| formula | symmetry | theory | ε_s | measured |
|---|---|---|---|---|
| Pb2ScF7 | Immm, orthorhombic | r²SCAN | 50.4 | - |
| Ba2BiNbO6 | R-3, rhombohedral | r2SCAN+rVV10 | 191.3 | - |
| CaBr2Cl4 | P2/m, monoclinic | r²SCAN | 15.5 | - |
| Li2CaSiO4 | I-42m, tetragonal | r²SCAN | 9.2 | - |
| WTe2 | P63/mmc, hexagonal | HSE06+D3 | 16.3 | - |
| ScPS4 | P-1, triclinic | r2SCAN+rVV10 | 8.7 | - |
| Mg2V2O7 | C2/m | r²SCAN | 40.6 | Mg2V2O7 (P-1): static permittivity = 10.5 (polycrystal, microwave dielectric measurement) |
| K3Ta(O2)4 | I-42m | r²SCAN | 10.2 | - |
| SnP2S6 | R3, rhombohedral | r2SCAN+rVV10 | 10.0 | - |
| Nd2Ti2O5Se2 | I4/mmm, tetragonal | r²SCAN | 165.3 | - |
| NaLuTi2O6 | R3, rhombohedral | HSE | 19.4 | - |
| NaMgAs | P63mc, hexagonal | r2SCAN+rVV10 | 14.5 | - |
| SrAu2O4 | I41/a, tetragonal | r²SCAN | 9.6 | - |
| ZrBr4 | Cmmm, orthorhombic | r2SCAN+rVV10 | 14.1 | - |
| AgMgCl3 | Cmcm, orthorhombic | r²SCAN | 10.9 | - |
| Bi2SeS2 | R-3m, rhombohedral | r2SCAN+D4 | 59.7 | - |
| cubic Na3SbSe4 | I-43m | r²SCAN | 14.6 | - |
| NaSnP | R3m, rhombohedral | r2SCAN+rVV10 | 12.8 | - |
| CsBO2 | Cmc21 | r²SCAN | 6.5 | - |
| CaSiF6 | R-3 | r2SCAN+rVV10 | 4.9 | - |
| α-GeS | - | r2SCAN+rVV10 | 18.0 | static permittivity = 25.1 (along c) |
| Mg3H4F2 | C2/m, monoclinic | HSE | 4.4 | - |
| NaMgVO4 | Cmcm, orthorhombic | r²SCAN | 12.7 | - |
| Ga2AlSb3 | Imm2, orthorhombic | r²SCAN | 14.6 | - |
| Nowotny–Juza LiZnN | - | r²SCAN | 14.7 | - |
| FeAsTe | P21/c | r²SCAN | 30.7 | - |
| K3BAs2 | C2/c | r2SCAN+rVV10 | 8.3 | - |
| PbCuScS3 | C2/m | r²SCAN | 34.2 | - |
| elpasolite Cs2NaBiF6 | Fm-3m | r²SCAN | 8.7 | - |
| high-temperature monoclinic BiPO4 | - | r2SCAN+D4 | 22.3 | - |
| Ac2MgHfO6 | P21/c, monoclinic | HSE | 33.8 | - |
| Ca2ScAsO6 | R-3, rhombohedral | r²SCAN | 27.2 | - |